GaAl₂Sb₂As (P3m1)
functional: DFT (PBE)
lattice constant a: 4.290 Å
lattice constant c: 10.48 Å
density: 4.394 g/cm³
mean distance to the nearest neighbour: 2.587 Å
shortest distance from Sb to its first shell of neighbours: 2.650 Å
longest distance from Sb to its first shell of neighbours: 2.693 Å

Co6ZrSiGe5 (P6mm), at 2.5 GPa
functional: MACE-MPA-0 (machine-learned potential)
volume: 13.0 Å³/atom

SiGe₅N₈ (Pm), +1.5% [001] uniaxial strain
functional: PET-OMat-S (machine-learned potential)
volume: 12.4 Å³/atom

Rb₄TiPtF₁₂ (P3̄m1)
functional: hybrid DFT (HSE06)
calculated smallest direct gap: 4.990 eV

Mg₃S₂Se (P6̄m2)
functional: SCAN
formation energy: -1.50 eV/atom

Li₂BiNbO₆ (Fm3̄m), lattice fixed to that of Li₂TaNbO₆
functional: revTPSS
remark: doubtful
hole mass (harmonic mean over directions): 1.484 m_e

Hf₂SnSiO₈ (Cmmm)
functional: DFT (r2SCAN)
calculated band gap: 2.58 eV

In₈GeSiO₁₆ (P1̄)
functional: PW91
remark: doubtful: it includes the strain energy of another functional's geometry
formation energy: -1.58 eV/atom

HfMn₃Fe₃SiGe₅ (P2), (100)-plane biaxial strain: +0.8%
functional: MACE-MPA-0 (machine-learned potential)
volume: 13.9 Å³/atom

diamond cubic Sn, (001)-plane biaxial strain: +1%
functional: MACE-MPA-0 (machine-learned potential)
energy relative to the unstrained cell: 0.905 meV/atom
mean in-plane stress, positive in tension: 0.400 GPa

D022 NbAl₃ (I4/mmm)
functional: DFT (PBEsol)
remark: without LO-TO splitting
highest zone-center phonon frequency: 360 cm-1

CoRu (R-3m)
functional: WC
remark: not the ground state
density of states within about 0.2 eV of the Fermi level: 1.382 states/eV per atom
mean Fermi velocity: 4.066 10⁵ m/s

Bi₃SbTe₆ (R3m), (0001)-plane biaxial strain: -1.6%
functional: PBE+D3(BJ)
calculated smallest direct gap: 0.245 eV

HfTi₂IrSi₄ (Pm), (001) biaxial strain, ε∥ = +2.4%, ε⊥ = 0
functional: SCAN
calculated band gap: 0.00 eV

CoIr2NiSi4 (Pm), -1% biaxial strain in the (001) plane
functional: DFT (PBE)
density of states within about 0.2 eV of the Fermi level: 0.301 states/eV per atom
energy relative to the unstrained cell: 2.999 meV/atom
mean in-plane stress, positive in tension: -3.392 GPa

GaAl₃N₄ (Cm)
functional: DFT (PBEsol)
calculated smallest direct gap: 3.456 eV
observed: Al0.75Ga0.25N (alloy, wurtzite, P63mc): band gap 5.25 eV (film, 300 K, deep-UV photoluminescence)